{"formula": "Ca3MgSe4", "sg": "Imm2", "xc": "r²SCAN", "remark": "doubtful: the cell and its end members may not have kept one structure", "energy relative to the composition-weighted average of MgSe and CaSe in their P63mc forms [meV/atom]": 42.25}
{"formula": "Sc₂MnAgC", "sg": "#123", "xc": "r2SCAN+rVV10", "remark": "doubtful: it includes the strain energy of another functional's geometry", "ΔHf [eV per atom]": -0.47}
{"formula": "Zn3In2O6", "sg": "R3m", "case": "-1.5% biaxial strain in the (0001) plane", "xc": "HLE17", "theoretical band-gap energy [eV]": 1.99, "experiment": "unstrained Zn3In2O6 (lamellar, wurtzite-type ZnO slabs interspersed with InO3 lamella, R-3m): band gap = 2.6 eV"}
{"formula": "YSc₂GaN₄", "sg": "#65", "xc": "HSE06", "theoretical direct band gap [eV]": 1.556}
{"formula": "RbNaMg₂Sb₂", "sg": "#99", "case": "on the lattice of RbNaMg2As2", "xc": "HSE06", "theoretical band-gap energy [eV]": 1.39}
{"formula": "LiMgN", "sg": "#62", "xc": "HSE12", "theoretical direct band gap [eV]": 3.842, "experiment": "LiMgN (alloy, Fm-3m): band gap = 3.2 eV (photoacoustic spectroscopy)"}
{"formula": "Mg2GeO4", "sg": "P-3m1", "xc": "rigid-ion Morse (force field)", "c44 [GPa]": 53.79, "Voigt-Reuss-Hill Poisson ratio ν_VRH": 0.307, "aggregate compressional wave velocity VP [km/s]": 6.684, "isotropic aggregate VS [km/s]": 3.529, "ΘD (elastic) [K]": 521.8, "experiment": "Mg2GeO4 (olivine structure, Pnma): longitudinal speed of sound = 7.4 km/s (polycrystal, bulk density 4.028 g/cm3), transverse speed of sound = 4.22 km/s (polycrystal, bulk density 3.97 g/cm3)"}
{"formula": "PtPO₂F₆", "sg": "#65", "xc": "r2SCAN+D3(BJ)", "ρ [g/cm3]": 4.867, "average nearest-neighbor distance [angstrom]": 1.762, "lattice parameter along the a axis [angstrom]": 5.772, "unit-cell edge length c [angstrom]": 5.706, "mean P-site bond distance (CN = 2) [angstrom]": 1.442}
{"formula": "Ta₄Nb₂Mo", "sg": "#65", "xc": "PBEsol", "aggregate compressional wave velocity VP [km/s]": 4.463, "isotropic aggregate VS [km/s]": 1.900, "ΘD (elastic) [K]": 245.3}
{"formula": "Cu₃AsS₄", "sg": "#215", "xc": "optB86b-vdW", "theoretical band-gap energy [eV]": 0.00, "experiment": "Cu3AsS4 (enargite, Pmn21): band gap = 1.3 eV"}
{"formula": "Y₂Co₂Ga", "sg": "#71", "xc": "LDA", "electronic density of states near the Fermi level (within about 0.2 eV) [states/eV per atom]": 0.869}
{"formula": "AgRhCo₄Al₆", "sg": "#139", "xc": "LDA", "theoretical band-gap energy [eV]": 0.00}